DFT results

r²SCAN+U gives monoclinic Sr2Co2O5 (space group #6) a mean atomic volume of 13.6 A^3/atom. As measured, Sr2Co2O5 (Ima2) has a volume of 13.36 Å³/atom (diffraction).

r²SCAN gives hexagonal GdZnSi (space group #187) a B0 of 89 GPa.